[r2SCAN meta-GGA] ordered ErGa₀.₅Al₁.₅ (space group R3̄m), (112̄3) surface: workfunction = 3.7 eV
[the study of doping limits (r2SCAN, against HSE06's band edges)] Al₂GeTe (space group I4̄2d): n-type Fermi-level pinning position below the conduction band edge = 0.28 eV, p-type doping limit relative to the valence band maximum = 0.21 eV
[DD-r2SCANH with spin-orbit coupling] Ag₄CdGe₂S₇ (space group Cc): difference between the lowest direct and fundamental band gaps (E_dir − Eg) in DD-r2SCANH = 0.06 eV
[RPA, on RPBE's structures] YZr₅N₆ (space group C2/m), (111) surface: adsorption energy of CO in the random phase approximation = -1.71 eV
[r2SCAN meta-GGA] LiAlGeSe₄ (space group I4̄), neutral Se vacancy defect (VSe): change in net magnetic moment per vacancy = 0.00 μB
[r2SCAN meta-GGA] SrGaGeH (space group P3m1): bulk elastic modulus = 53 GPa
[r2SCAN meta-GGA] Ca₆VO₈ (space group Fm3̄m): formation enthalpy = -3.1 eV per atom
[r2SCAN meta-GGA] Nb₃₆PtGa₁₇C₁₈ (space group P6̄m2): mean atomic volume = 14 Å^3/atom
[HSE06 hybrid DFT] BiOS (space group Cmce): calculated VBM–CBM gap = 1.1 eV
[r2SCAN meta-GGA] MnFe2Sn3 (space group Cmmm): density = 7.70 g/cm^3, formation energy with respect to competing phases = 43 meV atom⁻¹, atomisation energy per atom = 3.68 eV per atom, electronic DOS g(EF) = 0.61 per eV per atom
[r2SCAN meta-GGA] MnGaGe (space group P4/nmm): formation enthalpy = -0.1 eV per atom
[r2SCAN meta-GGA] Ba₃ScSb₃ (space group R3c), (112̄0) surface (remark: on (11−20), O next to Ba, H to Ba and Sb): DFT-r2SCAN reaction barrier for H₂O dissociation from the adsorbed molecular precursor = 0.32 eV, r2SCAN transition-state energy for H₂O dissociation = -0.636 eV
[RPBE] ZrGeSb (space group P4/nmm), (001) surface (remark: on (001), O next to Zr, H to Sb): DFT-RPBE H₂O dissociation barrier starting from the gas-phase molecule = 1.17 eV, RPBE energy of the H₂O dissociation transition state relative to the gas-phase molecule and clean surface = 1.17 eV, final-state energy EFS for H₂O dissociation (adjacent fragments, RPBE) = 0.64 eV
[r2SCAN+U] ludwigite-type Ni₅SnO₄(BO₃)₂ (space group Pnma), (110) surface: surface energy γ = 1.2 J m-2
[r2SCAN+rVV10] SrBiVO₅ (space group P1̄), (102̄) surface: surface energy γ = 0.6 J m-2
[r2SCAN meta-GGA] Ag₈OsV₇F₄₈ (space group R3̄): mean atomic volume = 14 Å^3/atom
[r2SCAN+rVV10, with faces that a learned potential relaxed and DFT didn't] Y₂Zn₁₅Ga₂ (space group R3̄m): energy of formation of a 5 nm nanocrystal based on surface slabs optimised with an ML potential instead of DFT = -0.131 eV per atom
[r2SCAN meta-GGA] Er5P4Se (space group R-3m): density = 7.77 g/cm^3, formation energy with respect to competing phases = 11 meV atom⁻¹, electronic DOS g(EF) = 0.19 per eV per atom
[r2SCAN+rVV10] Th₂CN (space group R3̄m), (101̄4) surface: workfunction = 1.9 eV
[r2SCAN meta-GGA] Hf₄TaOs₅ (space group P4/mmm): bulk elastic modulus = 248 GPa
[a hybrid's calculation of manganese's light (HSE06 ΔSCF on r2SCAN+U's structure, scaled to measurement)] Mg₂InTaO₆ (space group R3): Mn²⁺ emission energy = 1.834 eV
[the RPA on formation and cohesion (on r2SCAN's orbitals)] ordered Zr₀.₂₅Ti₀.₇₅N (space group Cmmm) (remark: from hcp Zr and hcp Ti): compound formation energy from RPA total energies = -1.75 eV per atom
[r2SCAN+rVV10] Pb₁₅FeS₄₈ (space group Cm): bulk elastic modulus = 18 GPa
[DFT (PBEsol)] Sc₅Te₄ (space group I4/m): calculated VBM–CBM gap = 0.0 eV
[r2SCAN+U ΔSCF, scaled to measurement] BaSiF₆ (space group R3̄m): estimated lowest 4f→5d absorption energy of Ce³⁺ = 5.60 eV
[r2SCAN meta-GGA] Ni₅B₂ (space group C2/c): density = 8.26 g/cm^3, formation energy with respect to competing phases = 0 meV atom⁻¹, atomisation energy per atom = 5.35 eV per atom, electronic DOS g(EF) = 0.46 per eV per atom
[r2SCAN+rVV10] Gd4PbSb2 (space group I-42d), (103) surface: surface energy γ = 1.1 J m-2
[r2SCAN meta-GGA] Ir₂NbAl (space group P4/mmm), (103) surface: surface energy γ = 2.6 J m-2
[rev-vdW-DF2] HfTa₂Te₆ (space group C2/m): density = 8.74 g/cm^3, formation energy with respect to competing phases = 40 meV atom⁻¹, electronic DOS g(EF) = 0.62 per eV per atom
[r2SCAN meta-GGA] Y₁₀Sn₃Te₃ (space group P6̄2m): E_surf for the lowest-energy termination of the most easily formed face = 0.48 J m-2, electron work function for the energetically most favorable surface orientation and termination = 2.92 eV
[r2SCAN meta-GGA] Mo2NiB2 (space group Immm), (011) surface, no spin: workfunction = 4.6 eV
[r2SCAN meta-GGA] MgPt₂Al (space group P4/mmm), (102) surface: surface energy γ = 1.3 J m-2